Simulation summary

## TaV6 in I4/mmm, on the lattice of TaNb6
DFT-HSE06 results
theoretical band gap: 0.00 eV

## cubic Cs2SeI6 in Fm-3m, cubic
DD-RSH-CAM results
theoretical band gap: 1.97 eV

## hexagonal TaMo3Se8 in P-6m2, hexagonal, +0.8% (0001) biaxial strain
r²SCAN+rVV10 results
theoretical band gap: 0.00 eV

## hexagonal GdPdGa in P-62m, hexagonal
MVS results
theoretical band gap: 0.00 eV

## orthorhombic S in Cmcm, orthorhombic, pressurized to 1.5 GPa
r²SCAN+D3(BJ) results
theoretical band gap: 1.17 eV
experiment: S (Fddd) at ambient pressure: band gap 2.5 eV

## In3Al2N3Sb2 in Imm2
WC results
theoretical band gap: 0.00 eV

## orthorhombic RbCaClBr2 in Cmcm, orthorhombic
PBE0 results
theoretical band gap: 6.75 eV

## orthorhombic Fe5Co2Pt in F222, orthorhombic, with the lattice vectors of Fe5Co2Ni
DFT-r2SCAN results
theoretical band gap: 0.00 eV

## In2Al6Sb5As3 in P3m1, -1.5% biaxial strain in the (0001) plane, other dimensions held
PBEsol+D3(BJ) results
theoretical band gap: 0.00 eV

## orthorhombic TaTi3C2Ge2 in Pmm2, orthorhombic
rSCAN results
theoretical band gap: 0.00 eV

## orthorhombic Ca2Ir2Pb in Immm, orthorhombic, with the lattice vectors of Ca2Ir2Al
OFR2 results
theoretical band gap: 0.00 eV

## tetragonal Nb5Se4 in I4/m, tetragonal, +1.5% [001]/[100] shear strain
DFT-HSE06 results
theoretical band gap: 0.00 eV
experiment: unstrained Nb5Se4 (I4/m): band gap 0 eV (a metal, no gap)

## monoclinic C5FeSe5 in C2/c, monoclinic
DFT-HSE06 results
theoretical band gap: 2.24 eV

## rhombohedral Y3ScO6 in R3, rhombohedral, +1.6% axial strain along [0001] at fixed cross-section
DFT-HSE06 results
theoretical band gap: 6.31 eV

## monoclinic ordered In0.2Ga0.8N in Cm, monoclinic
DFT-r2SCAN results
theoretical band gap: 1.39 eV
experiment: In0.2Ga0.8N (alloy, P63mc): band gap 2.58 eV (film, 51 nm, band-edge photoluminescence peak)

## monoclinic ordered NaI1.5Br0.5 in C2/m, monoclinic
DFT-HSE06 results
theoretical band gap: 2.50 eV

## orthorhombic Na2SiSe3 in Cmc2_1, orthorhombic, +0.5% (001) biaxial strain
DFT (LDA) results
theoretical band gap: 1.98 eV

## cubic P4SiSe8 in F-43m, cubic, with the lattice vectors of V4SiSe8
optB86b-vdW results
theoretical band gap: 0.25 eV

## tetragonal AlAsS4 in I-4, tetragonal
HISS+SOC results
theoretical band gap: 3.48 eV

## rhombohedral Hg5SSeTe3 in R3m, rhombohedral, -1.6% (0001) biaxial strain
DFT-HSE06 results
theoretical band gap: 0.00 eV

## triclinic C8H6CrS4 in P-1, triclinic
DD-RSH-CAM results
theoretical band gap: 3.69 eV

## monoclinic In2S3 in Cm, monoclinic
DFT-HSE06 results
theoretical band gap: 1.92 eV
experiment: In2S3 (I41/amd): band gap 2.12 eV (powder, optical characterisation)

## tetragonal Cs2TeO2F4 in I4/mmm, tetragonal, pressurized to 4 GPa
B3PW91 results
theoretical band gap: 5.60 eV

## orthorhombic ordered Rb0.8Cs0.2I in Immm, orthorhombic
DFT-HSE06 results
theoretical band gap: 4.92 eV